First-principles data

| compound | space group | measured | functional | calculated band gap [eV] |
|---|---|---|---|---|
| KSb | P21/c, monoclinic | band gap 0.9 eV | HSE06+D3 | 1.33 |
| Tl2CdSnSe4 | I-42m, tetragonal | band gap 1.39 eV (optical) | DFT (PBEsol) | 0.39 |
| BaCuTeF | P4/nmm, tetragonal | band gap 2.3 eV | r²SCAN0 | 2.87 |
| h-yttrium indium oxide | - | band gap 3.8 eV (powder, diffuse reflectance edge) | DFT (PBE) | 2.08 |